DFT results

1. CuAu-ordered AgInSe2: WC calculated VBM–CBM gap 0.0 eV; vs lab value: AgInSe2 (chalcopyrite, I-42d): band gap = 1.24 eV (direct)
2. Li2AgCl3 (Immm): GW (G0W0@PBE) calculated VBM–CBM gap 4.5 eV
3. WMoSe4 (P-6m2), -3.6% biaxial strain in the (0001) plane, other dimensions held: HSE06@PBE (remark: doubtful: the step to a band edge, which was taken from another method's bands, may not hold here) calculated VBM–CBM gap 1.3 eV; vs lab value: Mo0.5W0.5Se2 (monolayer, P63/mmc): optical gap = 1.57 eV (monolayer, 300 K, photoluminescence)
4. Co6AsP (C2), -0.5% biaxial strain in the (010) plane: DFT-PBEsol calculated VBM–CBM gap 0.0 eV
5. trigonal As2 Ga1 Sc1 (P3m1): RPBE calculated VBM–CBM gap 0.9 eV
6. matlockite (PbFCl), -2.25% biaxial strain in the (001) plane, other dimensions held: DFT-PBEsol calculated VBM–CBM gap 3.2 eV; vs lab value: unstrained PbFCl (P4/nmm): optical gap = 4.59 eV (single crystal, transmission edge)
7. Sr3ZrRuO7 (I4mm): DFT (r2SCAN) calculated VBM–CBM gap 0.0 eV
8. PbZrO3 (Amm2), at 6 GPa: hybrid DFT (HSE06) calculated VBM–CBM gap 3.6 eV
9. LiGa (Fd-3m): DFT (r2SCAN) calculated VBM–CBM gap 0.0 eV
10. monoclinic Co3 Fe2 Ni6 Pt1 (Pm), -1% biaxial strain in the (010) plane: optB88-vdW calculated VBM–CBM gap 0.0 eV
11. orthorhombic Pd1 Pt1 Si2 (Pmn21), +1% biaxial strain in the (001) plane: DFT-PBE calculated VBM–CBM gap 0.0 eV
12. Cu2S (Pn-3m): WC calculated VBM–CBM gap 1.5 eV; vs lab value: Cu2S (P21/c): band gap = 1.2 eV (p-type)
13. tetragonal Ag2 K1 P1 S4 (I-42m), +3% biaxial strain in the (100) plane: GW (G0W0@PBE) calculated VBM–CBM gap 2.3 eV; vs lab value: unstrained Ag2 K1 P1 S4 (I-42m): band gap = 2.92 eV (powder, optical absorption edge)
14. rhombohedral Cl3 Na2 (R-3c): DFT-PBEsol calculated VBM–CBM gap 0.0 eV
15. Cs3Bi2Br9 (P-3m1), +4.5% uniaxial strain along [1-100]: HSE06@PBE calculated VBM–CBM gap 3.1 eV; vs lab value: Cs3Bi2Br9 (P-3m1): optical gap = 2.84 eV (at the exciton peak, at room temperature, by spectroscopic ellipsometry, on a single crystal)
16. half-Heusler ScAuSn (F-43m): hybrid DFT (HSE06) calculated VBM–CBM gap 0.3 eV
17. monoclinic Al1 Nb1 O8 Ta1 Y1 (P2), +2% uniaxial strain along [010]: PBE0@PBE calculated VBM–CBM gap 6.0 eV
18. NaTa3O8 (Pmmn), -2.4% uniaxial strain along [010]: DFT-PBEsol calculated VBM–CBM gap 3.1 eV
19. cubic SrTiO3 (Pm-3m), +1.5% uniaxial strain along [001], other dimensions held: DFT-PBE calculated VBM–CBM gap 1.7 eV; vs lab value: unstrained SrTiO3 (cubic perovskite, Pm-3m): band gap = 3.2 eV
20. tetragonal Na1 P1 (P4/mmm): SCAN calculated VBM–CBM gap 0.0 eV
21. cubic Ga1 O2 Rb1 (Fd-3m), -2% biaxial strain in the (001) plane: DFT (LDA) calculated VBM–CBM gap 2.4 eV
22. Al3NPAs (P3m1), +2% biaxial strain in the (0001) plane, other dimensions held: DFT (LDA) calculated VBM–CBM gap 0.0 eV
23. Al4Se3S (P3m1), on the lattice of Ga4Se3S: B3LYP calculated VBM–CBM gap 2.4 eV
24. tetragonal Ba1 O2 S1 Si1 (P4/mmm), at 10 GPa: HSE03 calculated VBM–CBM gap 0.0 eV